Experimentally, Ba2GdSbO6 (Fm-3m) has a density of 7.054 g/cm³ and a = 8.48 Å (300 K, synchrotron powder XRD). GGA-PBEsol predicts that Ba₂GdSbO₆ double perovskite has a density of 7.127 g/cm³, a mean distance to the nearest neighbour of 2.219 Å, a lattice constant a of 8.460 Å and a mean distance from the Gd site to its 6 nearest neighbours of 2.234 Å. GGA-PBEsol predicts that monoclinic Pd-Co-In compound Pd₆CoIn₂ (space group C2/m, no. 12) has a density of 11.18 g/cm³, a mean distance to the nearest neighbour of 2.662 Å, a lattice constant a of 7.396 Å, a lattice constant b of 4.603 Å, a lattice constant c of 8.143 Å and a β of the conventional cell of 96.76 °. r²SCAN gives rhombohedral ordered Sc₀.₅Al₀.₅N (space group R-3m, no. 166) a density of 4.213 g/cm³, a mean distance to the nearest neighbour of 2.116 Å, a lattice constant a of 3.040 Å, a lattice constant c of 14.77 Å and a mean distance from the Al site to its 6 nearest neighbours of 2.086 Å. r²SCAN+D3(BJ) predicts that tetragonal CH₄As₂O (space group P-42₁m, no. 113) (under an applied pressure of 3 GPa) has a density of 2.941 g/cm³, a mean distance to the nearest neighbour of 1.312 Å and a mean distance from the As site to its 2 nearest neighbours of 1.658 Å. r²SCAN gives Ba2HgP2 (space group Cmc21) a density of 5.741 g/cm³, a mean distance to the nearest neighbour of 2.868 Å, a lattice constant a of 4.472 Å, a lattice constant b of 17.63 Å, a lattice constant c of 7.883 Å and a mean distance from the Hg site to its 3 nearest neighbours of 2.651 Å. HSE gives BaSr2O3 (space group C2/c) a density of 5.407 g/cm³, a mean distance to the nearest neighbour of 2.573 Å, a lattice constant a of 6.486 Å, a lattice constant b of 11.22 Å, a lattice constant c of 6.454 Å and a β of the conventional cell of 109.4 °. GGA-PBEsol predicts that tetragonal Ca-Mg-Au compound CaMg₂Au₂ (space group I4/mmm, no. 139) has a density of 7.329 g/cm³, a mean distance to the nearest neighbour of 2.829 Å, a lattice constant a of 4.205 Å, a lattice constant c of 12.37 Å and a mean distance from the Ca site to its 16 nearest neighbours of 3.504 Å. r²SCAN gives monoclinic Ta₃Si₅Ge (space group C2, no. 5) a density of 9.505 g/cm³, a mean distance to the nearest neighbour of 2.565 Å, a lattice constant a of 4.808 Å, a lattice constant b of 8.340 Å, a lattice constant c of 6.586 Å and a β of the conventional cell of 90.10 °.